Formula  Space group  Method  Formation enthalpy [eV atom⁻¹]  measured
LiMn2AgAs2  P4222  HSE06 hybrid DFT  -0.50  -
HgBrCl  Pnma  rev-vdW-DF2  -0.57  -
LiBiW2O8  P2/c  r2SCANh  -2.14  -
LiZrSe₂  No. 164  r2SCAN meta-GGA  -1.55  -
Lu₅Ag₃F₁₈  No. 174  HSE06 hybrid DFT  -3.49  -
EuRh₂P₂  No. 139  r2SCAN meta-GGA  -1.09  -
rubidium fluoride  No. 160  r2SCAN+rVV10  -2.91  RbF (Fm-3m): formation enthalpy -558 kJ/mol (298 K, thermochemical tables)
LaHgTl  P63mc  DFT (PBE)  -0.46  -
B₃O₄Cl  No. 36  r2SCAN meta-GGA  -2.29  -
Ta₂NbO₆  No. 71  r2SCAN meta-GGA  -2.88  -
SnSe  P3m1  vdW-DF-cx  -0.35  SnSe (Pnma): formation enthalpy -0.4315 eV/atom (298 K, Knudsen effusion mass spectrometry)
K2LiScH6  Fm-3m  r2SCAN meta-GGA  -0.39  -
Cr2O(PO4)  C2/c  r2SCAN+U  -2.33  -
CuFe₂TaO₆  No. 146  r2SCAN meta-GGA  -1.92  -
α-manganese monoselenide  -  DFT (PBE)  -0.36  formation enthalpy -154.81 kJ/mol
YFe₂Co₃  No. 191  r2SCAN meta-GGA  -0.15  -